Computed values

## boron atom adsorbed on the Al termination of Al3Ta(110), boron coverage of 1.4 nm⁻², most stable position
rev-vdW-DF2 results
B height above the topmost atoms of the clean surface: 0.43 Å
B–Al NN distance: 2.16 Å
B–Ta NN distance: 2.16 Å
partial charge on B from Bader analysis: -2.02 e

## the reaction SiClN(CH3)2* → SiN(CH3)2* + Cl* on Si-terminated PtSi(011) (axes b < a < c)
optB88-vdW//rev-vdW-DF2 results
remark: not checked against measurements
reaction energy with each species adsorbed separately: -0.21 eV

## monoclinic HfO2, As substituting for O, on O bonded to 4 Hf at 2.20 Å on average, magnetization 0 μB per cell at charge +3 and 1 μB per cell at charge +2, not the lowest-energy form at charge +2
DD-r²SCAN results
remark: it has rearranged away from the named sites; one charge is never the lowest (negative U); the host also self-traps holes; such values missed their lab check
E_em^vert (h⁺ capture, initial q = +2): 2.15 eV
vertical photoionization energy for hole emission from charge state +3: 5.80 eV

## Li2AgSn (F-43m)
RPBE results
lattice parameter a: 6.681 Å
measured: a = 6.552 Å (Li2EX series)